When unstrained MgPd (Pm-3m) is measured, the volume is 15.19 Å³/atom (diffraction). B2 MgPd ((001) biaxial strain, ε = +2%) was studied in MS2, where its volume equals 16 Å³/atom.
Experiment gives RuAs2 (Pnnm) a volume of 16.61 Å³/atom (diffraction). Within DFT-PBEsol, marcasite-type RuAs$_2$ (space group Pnnm, orthorhombic) is found to have a volume of 17 Å³/atom.
Experiment gives unstrained Cu (Fm-3m) a volume of 11.49 Å³/atom (180 K, diffraction). Cu (uniaxial [111] strain of +2%) was studied in PBE+D3, where its volume equals 11 Å³/atom.
Experimentally, Nb3Sn (Pm-3n) has a volume of 18.33 Å³/atom (diffraction). A15 Nb3Sn (space group Pm-3n) was studied in DFT-PBEsol, where its volume equals 18 Å³/atom.
Within DFT-r2SCAN, In3N2P (space group P3m1) is found to have a volume of 19 Å³/atom.
In the lab, NbN (P63/mmc) shows a volume of 10.55 Å³/atom (diffraction). delta′-NbN (space group P6$_3$/mmc, hexagonal) was studied in DFT-PBEsol, where its volume equals 10 Å³/atom.
Within WC, YTlSe$_2$ (space group R$\bar{3}$m, rhombohedral) is found to have a volume of 28 Å³/atom.
Within DFT-PBEsol, Ti3NbN4 (space group P4/mmm) is found to have a volume of 10 Å³/atom.
In the lab, GeTe (Fm-3m) at ambient pressure shows a volume of 27.27 Å³/atom (diffraction). alpha-GeTe (pressure: 4 GPa) was studied in MACE-MPA-0 (machine-learned potential) (remark: doubtful), where its volume equals 25 Å³/atom.
GeSiO$_4$ (space group I$\bar{4}$, tetragonal) was studied in DFT (LDA), where its volume equals 15 Å³/atom.
Experimentally, GaAs (F-43m) at ambient pressure has a volume of 22.59 Å³/atom (diffraction). GaAs (pressure: 2 GPa) was studied in DFT-r2SCAN, where its volume equals 22 Å³/atom.
In the lab, unstrained CeO2 (Fm-3m) shows a volume of 13.18 Å³/atom (298 K, diffraction). cubic CeO$_2$ ((001) biaxial strain, ε = -1.5%) was studied in SevenNet-l3i5 (machine-learned potential), where its volume equals 13 Å³/atom.
NaN3 (space group R-3m) was studied in PET-OMAD-S (machine-learned potential), where its volume equals 15 Å³/atom.
Measurements on unstrained ZnAl2O4 (Fd-3m) find a volume of 9.44 Å³/atom (diffraction). gahnite (ZnAl$_2$O$_4$) (uniaxial [001] strain of +1.6%) was studied in DFT-PBEsol, where its volume equals 10 Å³/atom.
TiPtSi (space group F$\bar{4}$3m, cubic) was studied in PET-OMAD-S (machine-learned potential), where its volume equals 17 Å³/atom.
Measurements on unstrained NiAs (P63/mmc) find a volume of 14.07 Å³/atom (diffraction). Within PET-OMat-S (machine-learned potential), nickeline (NiAs) ((11$\bar{2}$0) biaxial strain, ε = +2%) is found to have a volume of 15 Å³/atom.
When Ag (P63/mmc) at ambient pressure is measured, the volume is 17.81 Å³/atom (diffraction). Within DFT-r2SCAN, 2H-Ag (pressure: 1.5 GPa) is found to have a volume of 17 Å³/atom.
As measured, unstrained BP (F-43m) has a volume of 11.68 Å³/atom (diffraction). zinc blende BP (space group F$\bar{4}$3m, cubic) (uniaxial [111] strain of +1%) was studied in TPSS, where its volume equals 12 Å³/atom.
Experiment gives ZnO (P63mc) at ambient pressure a volume of 11.80 Å³/atom (diffraction). Within DFT (LDA), ZnO (pressure: 8 GPa) is found to have a volume of 11 Å³/atom.
cubic Li2PtCl6 (space group Fm-3m, cubic) was studied in PET-OMat-S (machine-learned potential), where its volume equals 24 Å³/atom.
Within DFT-PBEsol, Ba4Te3S (space group Pm-3m) is found to have a volume of 40 Å³/atom.
Within PBE+D3, GaAlSb$_2$ (space group P$\bar{4}$m2, tetragonal) ((001) biaxial strain, ε = -1.2%) is found to have a volume of 30 Å³/atom.
Al3AsSb2 (space group P3m1) (-3% uniaxial strain along [0001]) was studied in DFT-PBEsol, where its volume equals 27 Å³/atom.
In experiments on Hf (P63/mmc), the volume is 22.38 Å³/atom (diffraction). Within DFT-PBEsol, Hf (space group Im$\bar{3}$m, cubic) is found to have a volume of 21 Å³/atom.